Crystal; Symmetry; System; Method; Volume [Å³/atom]; measured
Cd3ZnSTe3; Amm2; -; r2SCAN meta-GGA; 30.9; -
NaInS; Cmcm; -; r2SCAN meta-GGA; 25.1; -
Cd2SiO4; I-42d; -; MACE-MPA-0 (machine-learned potential); 14.3; -
Ti2TaBi; P4/mmm; -; DFT-LDA; 17.8; -
Sc3Se2S2; C2/m; -; SevenNet-l3i5 (machine-learned potential); 21.6; -
In3TePS; P3m1; -; DFT (PBEsol); 23.4; -
layered LiNbO2; -; ε_[11-20] = +1%, uniaxial; optPBE-vdW; 9.8; unstrained LiNbO2 (P63/mmc): volume = 9.66 Å³/atom (diffraction)
L12 TiNi3; Pm-3m; -; DFT (PBEsol); 11.3; TiNi3 (P63/mmc): volume = 11.67 Å³/atom (diffraction)
GaAl3P3N; Pmm2; -; optB88-vdW; 17.7; -
BaGaAlS4; P4/nbm; -; r²SCAN+D4; 25.5; -
Ti2PtSi2; C2/m; -; vdW-DF-cx; 15.0; -
Ti5WGa2; I4/mmm; -; PET-OMat-S (machine-learned potential); 16.2; -
NbRhGe; F-43m; -; WC; 17.3; -
Hf2AgNi3Al2; P-4m2; -; PET-OMat-S (machine-learned potential); 15.0; -
Sr2Ru4Ge2AsP; Amm2; (100) plane strained biaxially by +2%; r2SCAN meta-GGA; 19.5; -
K2CdSnS4; I-42m; -; PET-MAD-S 1.6 (machine-learned potential); 25.6; -
Y4BiAsO4; Cmmm; -; MACE-MPA-0 (machine-learned potential); 19.6; -
TiPdGe; P-62m; -; r²SCAN+rVV10; 15.4; volume = 15.52 Å³/atom (293 K, diffraction)
Ti6In2N; P4/mmm; -; MS-B86bl; 16.2; -
rhombohedral BaTiO3; -; ε_[1-100] = -2.4%, uniaxial; r2SCAN meta-GGA; 12.8; unstrained BaTiO3 (R3m): volume = 12.83 Å³/atom (diffraction)
AgCuHgSiTe4; I-4; -; HSEsol; 28.7; -
LiAgZnIn; F-43m; -; HSE12; 17.3; -
Rb2P3N3; Fmmm; -; BEEF-vdW; 28.0; -
NaGeSb; R3m; -; DFT (PBEsol); 27.5; -
CuAu-ordered GaAlAs2; -; (100) plane strained biaxially by -0.75%; r2SCAN meta-GGA; 22.6; -
Rb2ZnGeSe4; I-42m; -; optB86b-vdW; 27.8; -
Mg3HgTe4; P-43m; at 2 GPa; PET-OMAD-S (machine-learned potential); 32.0; -
Zn2GeSiAs4; I-42m; -; DFT (PBEsol); 21.8; -
Cd4SeS3; Amm2; -; DFT (PBEsol); 26.8; -
BeCd4Te5; I-4; at 2 GPa; PET-OMAD-S (machine-learned potential); 30.0; -
Y2SiS; R-3m; -; DFT (PBEsol); 22.3; -
SrGa6; P4/mmm; -; DFT (PBEsol); 20.4; -